DFT results

| Compound | Space group | Case | Method | Remark | Result | lab value |
|---|---|---|---|---|---|---|
| ordered InAl$_{0.5}$Ga$_{0.5}$S$_{3}$ | R3, No. 146 | - | PBE+D3 | - | transverse sound velocity v$_{t}$ of the polycrystalline aggregate 2.460 km/s; Debye temperature from elastic constants 303.5 K | - |
| ordered PtPdGe$_{0.5}$Sn$_{0.5}$ | Pmmm, No. 47 | In$_{Pd}$, 25% In substitution | r²SCAN | - | DOS within ~0.4 eV of E$_{F}$ 0.364 states/eV per atom | - |
| body-centered tetragonal ZnO | - | - | SevenNet-l3i5 (machine-learned potential) | - | V/N 13.0 Å³ per atom | ZnO (P63mc): volume 11.90 Å³/atom (293 K, diffraction) |
| Bi2Se2Te | - | neutral Se-on-Te antisite in a sheet, 35-atom cell | GGA-PBE | - | thickness between the outermost atoms 7.305 Å; mean outward displacement of first-shell atoms from the defect site -0.089 Å; max. displacement of host atoms 0.092 Å | - |
| Mg$_{2}$Si (magnesium silicide) | - | thin film exposing the (111) face, thickness ~15 Å, Ca replacing the outermost Mg atoms | GGA-PBE | doubtful: the gap is so narrow that the bands may be crossed or inverted | computed direct band gap 0.142 eV | - |
| ordered WSe$_{1.5}$S$_{0.5}$ | Cm, No. 8 | 2D slab, 1 monolayer | PBE+D3(BJ) | - | formation enthalpy -0.55 eV/atom | - |
| GaNbO$_{4}$ (gallium niobium oxide) | Cmmm, No. 65 | - | GGA-PBEsol | - | cell length a 6.480 Å; unit-cell parameter b 6.690 Å; unit-cell parameter c 3.013 Å; ρ 5.762 g/cm³; average nearest-neighbor distance 1.975 Å; shortest interatomic distance 1.970 Å | - |
| ZrNF | P2$_{1}$/c, No. 14 | (001) slab, 5.3-Å-thick slab | HSE06@PBE | - | computed direct band gap 2.322 eV | - |
| ordered PbZr$_{0.5}$Ti$_{0.5}$O$_{3}$ | P4mm, No. 99 | N$_{O}$ (next to 1 Zr), 1-in-24 replacement | GGA-PBE | doubtful: the moment doesn't fit the electron count, so bands are partly filled on this k-mesh | net spin magnetization integrated over the cell 0.704 Bohr magnetons; maximum local spin moment 0.357 Bohr magnetons | - |
| NbSe$_{2}$ (niobium selenide) | - | neutral V$_{Se}$ in a sheet, 36 atoms/cell | GGA-PBEsol | - | workfunction 5.39 eV | - |
| 4H-SnS$_{2}$ | - | - | revPBE+D3(BJ) | - | V/N 21.7 Å³ per atom | - |
| zinc-blende BP | F-43m | (110) surface, 9.6 Å film | GGA-PBE | - | electron affinity 4.85 eV | - |
| hexagonal GaTe | - | 2D slab, 3-layer | PBE+D3(BJ) | - | electron affinity 4.17 eV | - |
| HfSiO4 | Cmmm | neutral O interstitial, 24-atom cell, from the pure elements | RPBE | doubtful: it includes the strain energy of another functional's geometry | E$_{form}$ 3.48 eV | - |
| intermetallic TaWMo | I4mm, No. 107 | (100) slab, 7.9-Å-thick slab | GGA-PBEsol | - | DOS within ~0.2 eV of E$_{F}$ 1.087 states/eV per atom | - |
| NbW$_{2}$Si$_{6}$ (niobium tungsten silicide) | C2/m, No. 12 | (100) slab, 12.0-Å-thick slab | GGA-PBE | - | DOS within ~0.2 eV of E$_{F}$ 0.521 states/eV per atom | - |
| ZrTiNbN$_{3}$ (zirconium titanium niobium nitride) | Imm2, No. 44 | (010) slab, 6.6-Å-thick slab | GGA-PBE | - | E$_{surf}$ 1.28 J/m2 | - |
| intermetallic NiCdSn$_{2}$ | P$\bar{3}$m1, No. 164 | (10$\bar{1}$0) slab, 11.0-Å-thick slab | GGA-PBEsol | - | E$_{surf}$ 0.85 J/m2 | - |
| ferroelectric LiNbO$_{3}$ | R3c, No. 161 | (11$\bar{2}$0) slab, 10.3-Å-thick slab | HSE06@PBE | - | computed electronic band gap 5.05 eV | bulk LiNbO3 (R3c): optical gap 3.79 eV |
| SnSi$_{11}$ (tin silicide) | P$\bar{4}$m2, No. 115 | neutral V$_{Si}$ (site 6 of 6), 24 atoms/cell | GGA-PBEsol | - | computed gap between the highest occupied and lowest unoccupied levels 0.000 eV | - |
| spinel ZnCr2S4 | Fd-3m | - | HSE | - | magnetic moment 0.86 Bohr magnetons per atom | saturation moment per atom 0.8571 μB (single crystal, in a saturating field, 1.5 K, pulsed-field magnetisation) |
| zinc-blende InSb | F-43m | (110) surface, 7.0 Å film | r²SCAN | - | average nearest-neighbor distance 2.836 Å; film thickness measured between the outermost atomic centers 5.179 Å; shortest interatomic distance 2.823 Å | - |
| H4MnO2Br2 | C2/m | - | GGA-PBE | - | maximum local spin moment 4.370 Bohr magnetons | - |
| HfZrCrN$_{3}$ (hafnium zirconium chromium nitride) | P3m1, No. 156 | neutral Cr$_{Zr}$, 36 atoms/cell | GGA-PBE | - | DOS within ~0.4 eV of E$_{F}$ 0.338 states/eV per atom; spin polarisation near the Fermi level 13.45 %; net spin magnetization integrated over the cell 3.252 Bohr magnetons; maximum local spin moment 2.300 Bohr magnetons | - |